DFT results

We ran HSE06 on InGa<sub>3</sub>AlN<sub>5</sub> (R3m, #160) ((0001) in-plane biaxial strain of +0.8%) and found that its volume is 12.1 Å³ per atom.
When MgSnCl<sub>6</sub> (R-3, #148) is calculated with r2SCAN, the bulk modulus is 29 GPa.
We ran SevenNet-l3i5+D3(BJ) (machine-learned potential) on CdGa2GeO6 (P-3m1) (remark: without LO-TO splitting) and found that its highest zone-center phonon frequency is 752 cm⁻¹.
When Cu2O (Pn-3m) (-1.5% uniaxial strain along [110]) is calculated with PBEsol, the volume is 12.5 Å³ per atom. Measurements on unstrained Cu2O (Pn-3m) find a volume of 12.96 Å³/atom (diffraction).
When GeSi7 (Pmm2) is calculated with r2SCAN (remark: without LO-TO splitting), the highest zone-center phonon frequency is 511 cm⁻¹.
We ran HSE06 on SnSi<sub>5</sub> (Cmc2<sub>1</sub>, #36) (using the GeSi<sub>5</sub> cell parameters) and found that its calculated smallest direct gap is 0.781 eV.
We ran r2SCAN+D4 on LiLa<sub>2</sub>AuO<sub>2</sub>Se<sub>2</sub> (P-4m2, #115) and found that its volume is 19.1 Å³ per atom.
We ran TPSS on Y<sub>3</sub>MgPt<sub>4</sub>Sb<sub>4</sub> (P-43m, #215) and found that its density of states within about 0.4 eV of the Fermi level is 0.284 states/eV per atom.
We ran HSE06 on ScAl3Si2O10 (Pnn2) and found that its calculated smallest direct gap is 6.784 eV.
We ran PET-OMat-S (machine-learned potential) on La<sub>2</sub>Ag<sub>2</sub>SiZn (P3m1, #156) and found that its elastic constant C44 is 14.78 GPa and its Poisson's ratio (Hill average) is 0.362.
We ran HSE12 on ErCoAg (Imma, #74) and found that its density of states within about 0.2 eV of the Fermi level is 0.539 states/eV per atom, its spin polarisation near the Fermi level is 5.79 % and its largest spin moment on one atom is 2.974 μB.
When CsK<sub>2</sub>Rb<sub>2</sub>F<sub>5</sub> (C2/m, #12) is calculated with r2SCAN+D3(BJ) (remark: doubtful), the hole mass (harmonic mean over directions) is 4.682 m_e.